{"compound": "Na3CrSiCO7", "space_group": "P21/m", "method": "HISS", "net moment [μB/atom]": 0.23}
{"compound": "V2SnPt2Se10", "space_group": "Cm", "system": "2D sheet, 1-layer-thick film", "method": "rVV10", "net moment [μB/atom]": 0.15}
{"compound": "epsilon-HFeO2", "system": "(100) surface plane, 8.3 Å slab", "method": "DFT (PBEsol)", "net moment [μB/atom]": 0.91}
{"compound": "ZrMnGe", "space_group": "I4/mmm", "method": "r2SCAN meta-GGA", "net moment [μB/atom]": 1.24}
{"compound": "Sc2CoGa", "space_group": "Fm-3m", "method": "SOGGA", "remark": "not the ground state", "net moment [μB/atom]": 0.05}
{"compound": "MnIr3", "space_group": "P-6m2", "system": "(11-20) surface plane, 5.4 Å slab", "method": "DFT (PBEsol)", "remark": "doubtful", "net moment [μB/atom]": 0.12}
{"compound": "LiNd2O3H", "space_group": "Immm", "method": "r2SCAN meta-GGA", "net moment [μB/atom]": 0.86}
{"compound": "Fe5Co4Ni", "space_group": "P4/m", "method": "BLYP", "net moment [μB/atom]": 2.11, "measured": "Fe5Co4Ni (alloy, Im-3m): saturation moment per atom = 2.126 μB (300 K, VSM saturation at room temperature)"}
{"compound": "Sc5TiIn6", "space_group": "Immm", "system": "(001) surface plane, 6.6 Å slab", "method": "DFT (PBEsol)", "net moment [μB/atom]": 0.16}
{"compound": "TiCo6Sn6", "space_group": "P6/mmm", "system": "(10-11) surface, 12.0 Å film", "method": "BEEF-vdW", "remark": "doubtful", "net moment [μB/atom]": 0.06}
{"compound": "CaCoSb2", "system": "(101) film, about 8 Å thick (on the ordered crystal's own axes), with Bi for the outermost Sb", "method": "DFT (PBEsol)", "net moment [μB/atom]": 0.03}
{"compound": "γ-MnO2", "space_group": "C2/m", "method": "r2SCAN meta-GGA", "remark": "not the ground state", "net moment [μB/atom]": 1.00}
{"compound": "Mn2AlB2 MAB phase", "space_group": "Cmmm", "method": "PBEsol+SOC", "net moment [μB/atom]": 0.14}
{"compound": "GdNbO4", "space_group": "P2/c", "method": "r2SCAN meta-GGA", "net moment [μB/atom]": 1.17}
{"compound": "CuFeSb", "system": "thin film exposing the (11-20) face, thickness t ≈ 8 Å", "method": "HSE06 hybrid DFT", "net moment [μB/atom]": 1.06}
{"compound": "Ti2Co7", "system": "(001) film, about 12 Å thick, with Ni for the outermost Co", "method": "r2SCAN meta-GGA", "remark": "doubtful", "net moment [μB/atom]": 0.80}
{"compound": "MnCo2Se6", "space_group": "C2/m", "system": "2D sheet, 1-layer-thick film", "method": "DFT-LDA", "net moment [μB/atom]": 0.30}
{"compound": "CoV", "space_group": "Pm-3m", "method": "DFT (PBEsol)", "net moment [μB/atom]": 0.91}
{"compound": "Fe5Rh", "space_group": "C2/m", "system": "(100) surface, 17.2 Å film", "method": "r2SCAN+rVV10", "net moment [μB/atom]": 2.55}
{"compound": "Ti4VIr3", "space_group": "I4/mmm", "system": "(100) surface plane, 4.3 Å slab", "method": "r2SCAN meta-GGA", "net moment [μB/atom]": 0.29}
{"compound": "FePbO3", "space_group": "R-3", "method": "HSE03", "remark": "doubtful: the run may have ended in a false, metastable or unconverged electronic or spin state", "net moment [μB/atom]": 0.40}
{"compound": "CoPtCu2", "space_group": "P4mm", "system": "(110) surface plane, 7.5 Å slab", "method": "HISS", "net moment [μB/atom]": 0.63}
{"compound": "Fe2HfSi2", "space_group": "Pbcm", "method": "TM", "net moment [μB/atom]": 0.25}
{"compound": "LaCoSb2", "space_group": "P4/nmm", "method": "r2SCAN+rVV10", "net moment [μB/atom]": 0.33}